Calculated properties

Within rev-vdW-DF2, Sr$_{6}$SiGeO$_{2}$ (space group Imm2) (at 1 GPa) (remark: doubtful: the cell isn't fully relaxed) is found to have an average volume per atom of 25.5 A^3/atom.
MgPtCu$_{2}$ (space group P4/mmm) was studied in PET-OMat-S (machine-learned potential), where its VRH shear modulus G equals 58.36 GPa, its modulus of elasticity (Hill average) equals 152.3 GPa, its C$_{11}$ equals 178.2 GPa, its C$_{12}$ equals 108.8 GPa, its C$_{13}$ equals 103.5 GPa and its C$_{33}$ equals 185.2 GPa.
ScSF (space group P4/nmm) was studied in DFT (PBEsol), where its average volume per atom equals 13.4 A^3/atom.
Within HSEsol, Nb$_{2}$CuGe (space group P4/mmm) is found to have a compression modulus of 188 GPa.
Within r2SCAN+D4, GaAlB$_{3}$N$_{5}$ (space group R3m) ((0001) in-plane biaxial strain of +1.5%) is found to have a computed minimum vertical band gap of 4.225 eV.
Ti$_{4}$AuSiN$_{2}$ (space group P$\bar{6}$m2) was studied in r2SCAN meta-GGA, where its electrical resistivity at 300 K equals 33.6 micro-ohm cm.
LaAuF$_{6}$ (space group Fm$\bar{3}$m) was studied in DFT (PBEsol) (remark: without LO-TO splitting), where its highest Γ-point phonon frequency equals 548 cm⁻¹.
Within HSE06 hybrid DFT, chalcopyrite ZnSnAs2 (space group I-42d) (-2.4% uniaxial strain along [001], other dimensions held) is found to have a computed band gap of 0.72 eV. Experiment gives unstrained ZnSnAs2 (I-42d) a band gap of 0.7 eV (polycrystal, thermal gap from Arrhenius slope of high-temperature conductivity).
LiAlTe$_{2}$ (space group P3m1) was studied in LC-ωPBE, where its average volume per atom equals 25.2 A^3/atom.
Within DFT-LDA, beta-PbO (space group Pbcm) is found to have a computed band gap of 2.00 eV. As measured, PbO (Pbcm) has a band gap of 2.8 eV (massicot).
NbHfO4 (space group I-4m2, tetragonal) (at 4 GPa) was studied in AM05, where its electronic DOS in a window of about ±0.2 eV centered on the Fermi energy equals 0.755 states/eV per atom.
Lu$_{2}$TeS (space group R3m) was studied in HSE06 hybrid DFT, where its heat of formation equals -1.70 eV atom⁻¹.
Within SevenNet-l3i5 (machine-learned potential), BaCdPt$_{2}$Al (space group I$\bar{4}$m2) (with the lattice vectors of BaCdPt$_{2}$In) is found to have a min. optical phonon freq. at Γ (imag. as negative) of 28.02 cm⁻¹.
Within HSE03, TiRu$_{5}$ (space group Cmmm) is found to have an average volume per atom of 13.8 A^3/atom.
Within DFT-LDA, In$_{2}$AlGaSbAs$_{3}$ (space group Cm) is found to have a compression modulus of 61 GPa.
Within SevenNet-l3i5 (machine-learned potential), Cu$_{2}$ZnSnS$_{2}$Se$_{2}$ (space group C2) is found to have a compression modulus of 62 GPa.
Within HSE06+D3, TeBr3 (space group Cm) (at 1.5 GPa) is found to have a unit-cell parameter a of 6.650 angstrom, a lattice parameter b of 11.53 angstrom, a unit-cell parameter c of 7.008 angstrom, a density of 4.790 g cm⁻³, a mean nearest-neighbour distance of 2.612 angstrom and a shortest bond length from Br to its first coordination sphere of 2.538 angstrom.
Within HSE06 hybrid DFT, CaAg3Ga2 (space group Cmmm) (-2% biaxial strain in the (001) plane) is found to have an electronic DOS in a window of about ±0.2 eV centered on the Fermi energy of 0.255 states/eV per atom and an average of the two in-plane principal stresses (tension taken as positive) of -2.985 GPa.
Within r2SCAN meta-GGA, CsRb$_{7}$Te$_{4}$ (space group Pm) is found to have a density of 3.609 g cm⁻³, a mean nearest-neighbour distance of 3.653 angstrom, a unit-cell parameter a of 9.079 angstrom, a lattice parameter b of 5.615 angstrom, a unit-cell parameter c of 11.21 angstrom and a conventional unit-cell parameter β of 90.56 degrees.
TaCo$_{5}$ (space group Cmmm) was studied in optB88-vdW (remark: doubtful: it includes the strain energy of another functional's geometry), where its heat of formation equals -0.11 eV atom⁻¹.
Within DFT (PBEsol), Sr$_{2}$Bi$_{2}$O$_{7}$ (space group Imma) (uniaxial strain ∥ [001]: -0.8%) (remark: without LO-TO splitting) is found to have a highest Γ-point phonon frequency of 657 cm⁻¹.
Within DFT-LDA, Cs$_{2}$RuBr$_{5}$Cl (space group I4mm) is found to have an electronic DOS in a window of about ±0.4 eV centered on the Fermi energy of 0.508 states/eV per atom, an electron spin polarization in an energy window around E$_{F}$ of -74.59 % and a maximum site-projected spin moment of 1.398 μ_B.
Within r2SCAN meta-GGA, Cd$_{2}$Zn$_{4}$S$_{3}$Se$_{3}$ (space group P3m1) ((10$\bar{1}$0) in-plane biaxial strain of +0.5%) is found to have a min. optical phonon freq. at Γ (imag. as negative) of 27.74 cm⁻¹.
Within HSE06 hybrid DFT, orthorhombic Cu$_{2}$GeSe$_{3}$ (space group Imm2) ((001) in-plane biaxial strain of +1%) is found to have a strain energy E$_{s}$ of 1.044 meV per atom and an average of the two in-plane principal stresses (tension taken as positive) of 0.761 GPa.